* InGaAs2 (P3m1), (11-20) surface, 6.2 Å film: PET-OMat-S (machine-learned potential) surface formation energy 0.4 J m-2
* ordered K2Se0.5Te0.5 (R-3m), (11-20)-oriented surface, 11.1 Å film: PBEsol average distance from each atom to its closest neighbor 3.262 Å, z_max − z_min of the slab's atomic positions 8.411 Å, separation of the closest pair of atoms 3.185 Å
* PdFe (R-3m), (11-20)-oriented surface, 5.4 Å film: MEAM (force field) surface formation energy 2.0 J m-2
* ordered Hf0.5Ti0.5Si2 (P2/c): PET-OMat-S (machine-learned potential) Hill shear modulus 94.33 GPa, E_VRH 228.9 GPa
* SnZnAsP (Cc), (010)-oriented surface, 4.1 Å film: r²SCAN+rVV10 computed Eg (direct) 1.564 eV
* SnZrS4 (I-4m2): PBE V/N 26 Å3/atom
* ordered Ga0.5Al0.5N (P3m1), point defect V(N)^{×} (next to 3 Al and 1 Ga), 36-atom cell: PBEsol average displacement of first-nearest-neighbor atoms away from the defect site -0.021 Å, largest atomic shift in the host crystal 0.064 Å
* ordered Ga0.5Al0.5Bi (P3m1), point defect Bi(Ga)^{×}, 36-atom cell, from the pure elements: PBEsol formation enthalpy 0.9 eV
* Föppl-structure LiO: PBEsol V/N 8 Å3/atom; vs experiment: volume 8.47 Å³/atom (diffraction)
* ordered NiGe0.5Si0.5 (Pmn21), (010)-oriented surface, 16.0 Å film: PBE average distance from each atom to its closest neighbor 2.327 Å, z_max − z_min of the slab's atomic positions 15.23 Å, separation of the closest pair of atoms 2.267 Å
* AgMoRb2Cl6 (Fm-3m), point defect Se(Cl), 1 in 18: PBE total magnetization of the cell 8 Bohr magnetons, largest local magnetic moment (spin contribution) 2.853 Bohr magnetons
* CoLiAs (P4/nmm), point defect V(Li)^{×}, 24-atom cell: LDA density of states within about 0.4 eV of the Fermi energy 0.683 states/eV per atom